r²SCAN+U run on Mg6ZnMnO8 in P4/mmm finished: highest magnetic moment on any atom = 4.14 μ_B, μ_0M = 0.00 T, min(E_non-FM) − E_FM = -55 meV per magnetic atom
r2SCAN meta-GGA run on G-phase Cr6Ni16Si7 finished: highest magnetic moment on any atom = 3.31 μ_B, μ_0M = 0.29 T, magnitude of the spin polarization at the Fermi level = 13 %, min(E_non-FM) − E_FM = -212 meV per magnetic atom
r²SCAN+rVV10 run on mcbirneyite (Cu3V2O8) finished: highest magnetic moment on any atom = 0.67 μ_B, μ_0M = 0.00 T, min(E_non-FM) − E_FM = -10 meV per magnetic atom
r2SCAN meta-GGA run on tetragonal YMn2Si2 in I4/mmm, tetragonal finished: highest magnetic moment on any atom = 2.37 μ_B, μ_0M = 0.00 T, magnitude of the spin polarization at the Fermi level = 0.00 %, min(E_non-FM) − E_FM = -28 meV per magnetic atom; vs lab value: ordered moment = 2.4 μB (for Mn, 80 K, neutron powder diffraction)
r²SCAN+U run on rhombohedral NiVF6 in R-3, rhombohedral finished: highest magnetic moment on any atom = 1.75 μ_B, μ_0M = 0.00 T, min(E_non-FM) − E_FM = -8 meV per magnetic atom
r2SCAN meta-GGA run on MnFeB3 in Cmcm finished: highest magnetic moment on any atom = 2.59 μ_B, μ_0M = 0.00 T, magnitude of the spin polarization at the Fermi level = 0.00 %, min(E_non-FM) − E_FM = -77 meV per magnetic atom
r2SCAN meta-GGA run on monoclinic BaN2 in C2/c, monoclinic finished: highest magnetic moment on any atom = 0.22 μ_B, μ_0M = 0.00 T, magnitude of the spin polarization at the Fermi level = 0.00 %, min(E_non-FM) − E_FM = -27 meV per magnetic atom
r²SCAN+U run on crichtonite-type BaMn3Ti18O38 (remark: the magnetic order is undecided) finished: highest magnetic moment on any atom = 4.29 μ_B, μ_0M = 0.19 T, min(E_non-FM) − E_FM = -4 meV per magnetic atom
r2SCAN meta-GGA run on tetragonal MnCo4Ge6 in I-42m, tetragonal (remark: the magnetic order is undecided) finished: highest magnetic moment on any atom = 4.27 μ_B, μ_0M = 0.37 T, magnitude of the spin polarization at the Fermi level = 0.00 %, min(E_non-FM) − E_FM = 3.7 meV per magnetic atom
HSE06 hybrid DFT run on monoclinic Ba3Fe2O6 in P2_1/c, monoclinic finished: highest magnetic moment on any atom = 3.69 μ_B, μ_0M = 0.00 T, min(E_non-FM) − E_FM = -106 meV per magnetic atom
r2SCAN meta-GGA run on MnCoB3 in Cmcm (remark: the magnetic order is undecided) finished: highest magnetic moment on any atom = 2.29 μ_B, μ_0M = 0.00 T, magnitude of the spin polarization at the Fermi level = 0.00 %, min(E_non-FM) − E_FM = -3 meV per magnetic atom
r²SCAN+U run on triclinic CuZnMo2O8 in P1, triclinic (remark: the magnetic order is undecided) finished: highest magnetic moment on any atom = 0.77 μ_B, μ_0M = 0.07 T, min(E_non-FM) − E_FM = 0.0 meV per magnetic atom
r²SCAN+rVV10 run on monoclinic BiMo2O7(O3) in P2_1/m, monoclinic (remark: the magnetic order is undecided) finished: highest magnetic moment on any atom = 0.30 μ_B, μ_0M = 0.06 T, min(E_non-FM) − E_FM = 0.0 meV per magnetic atom
r2SCAN meta-GGA run on Sr2CuNiN2 in P21/c finished: highest magnetic moment on any atom = 0.76 μ_B, μ_0M = 0.11 T, magnitude of the spin polarization at the Fermi level = 99 %, min(E_non-FM) − E_FM = 6 meV per magnetic atom
r2SCAN meta-GGA run on cubic Mn2RuSi in F-43m, cubic finished: highest magnetic moment on any atom = 3.38 μ_B, μ_0M = 0.00 T, magnitude of the spin polarization at the Fermi level = 0.00 %, min(E_non-FM) − E_FM = -168 meV per magnetic atom
r²SCAN+U run on monoclinic CaLaCrMoO6 in Pc, monoclinic finished: highest magnetic moment on any atom = 2.34 μ_B, μ_0M = 0.10 T, min(E_non-FM) − E_FM = -63 meV per magnetic atom
HSE06 hybrid DFT run on monoclinic Mg4MnTe4Se in Cm, monoclinic finished: highest magnetic moment on any atom = 4.52 μ_B, μ_0M = 0.00 T, min(E_non-FM) − E_FM = -15 meV per magnetic atom
r2SCAN meta-GGA run on L12 Mn3Ge in Pm-3m, cubic finished: highest magnetic moment on any atom = 3.51 μ_B, μ_0M = 0.00 T, magnitude of the spin polarization at the Fermi level = 0.00 %, min(E_non-FM) − E_FM = -115 meV per magnetic atom; vs lab value: ordered moment = 0.87 μB (powder, for Mn, saturation magnetisation per Mn); Mn3Ge (D0_22, I4/mmm): saturation magnetisation = 0.09 T (298 K)
r²SCAN+U run on cubic Mg3FeO4 in Pm-3m, cubic (remark: the magnetic order is undecided) finished: highest magnetic moment on any atom = 3.40 μ_B, μ_0M = 0.00 T
r2SCAN meta-GGA run on tetragonal Zr2Co2In in P4/mbm, tetragonal finished: highest magnetic moment on any atom = 1.40 μ_B, μ_0M = 0.00 T, magnitude of the spin polarization at the Fermi level = 0.00 %, min(E_non-FM) − E_FM = -32 meV per magnetic atom
r2SCAN meta-GGA run on hexagonal RbVBr3 in P6_3/mmc, hexagonal finished: highest magnetic moment on any atom = 2.50 μ_B, μ_0M = 0.00 T, min(E_non-FM) − E_FM = -113 meV per magnetic atom; vs lab value: ordered moment = 1.53 μB (for V, neutron diffraction)
r2SCAN meta-GGA run on trigonal BaLa2Co in P-3m1, trigonal (remark: the magnetic order is undecided) finished: highest magnetic moment on any atom = 0.22 μ_B, μ_0M = 0.04 T, magnitude of the spin polarization at the Fermi level = 2 %, min(E_non-FM) − E_FM = 6 meV per magnetic atom
r²SCAN+U run on triclinic Zr15VO32 in P1, triclinic (remark: the magnetic order is undecided) finished: highest magnetic moment on any atom = 0.77 μ_B, μ_0M = 0.02 T, min(E_non-FM) − E_FM = 0.0 meV per magnetic atom
r2SCAN meta-GGA run on orthorhombic MnGaB in Cmmm, orthorhombic finished: highest magnetic moment on any atom = 2.45 μ_B, μ_0M = 0.00 T, magnitude of the spin polarization at the Fermi level = 0.00 %, min(E_non-FM) − E_FM = -8 meV per magnetic atom
r2SCAN meta-GGA run on hexagonal ScMn6GaGe5 in P-6m2, hexagonal finished: highest magnetic moment on any atom = 2.54 μ_B, μ_0M = 0.00 T, magnitude of the spin polarization at the Fermi level = 0.00 %, min(E_non-FM) − E_FM = -10 meV per magnetic atom
r²SCAN+rVV10 run on cubic CaGdHg2 in Fm-3m, cubic finished: highest magnetic moment on any atom = 7.22 μ_B, μ_0M = 0.00 T, magnitude of the spin polarization at the Fermi level = 0.00 %, min(E_non-FM) − E_FM = -27 meV per magnetic atom
r²SCAN+U run on cubic CaMo2O4 in Fd-3m, cubic finished: highest magnetic moment on any atom = 1.77 μ_B, μ_0M = 0.00 T, min(E_non-FM) − E_FM = -81.3 meV per magnetic atom
r2SCAN meta-GGA run on hexagonal Ti5Ga3O in P6_3/mcm, hexagonal (remark: the magnetic order is undecided) finished: highest magnetic moment on any atom = 0.38 μ_B, μ_0M = 0.00 T, magnitude of the spin polarization at the Fermi level = 0.00 %, min(E_non-FM) − E_FM = -4 meV per magnetic atom
r2SCAN meta-GGA run on Hf2Mn3Ni in R-3m finished: highest magnetic moment on any atom = 3.13 μ_B, μ_0M = 0.97 T, magnitude of the spin polarization at the Fermi level = 8 %, min(E_non-FM) − E_FM = 14 meV per magnetic atom
r²SCAN+rVV10 run on hexagonal Ca5Sb3 in P6_3/mcm, hexagonal (remark: the magnetic order is undecided) finished: highest magnetic moment on any atom = 0.07 μ_B, μ_0M = 0.05 T, magnitude of the spin polarization at the Fermi level = 22 %
r²SCAN+rVV10 run on Chevrel phase CeMo6S8 (remark: the magnetic order is undecided) finished: highest magnetic moment on any atom = 0.90 μ_B, μ_0M = 0.00 T, magnitude of the spin polarization at the Fermi level = 0.00 %, min(E_non-FM) − E_FM = -3 meV per magnetic atom
r2SCAN meta-GGA run on rutile-type RuO2 finished: highest magnetic moment on any atom = 0.75 μ_B, μ_0M = 0.00 T, magnitude of the spin polarization at the Fermi level = 0.00 %, min(E_non-FM) − E_FM = -30.5 meV per magnetic atom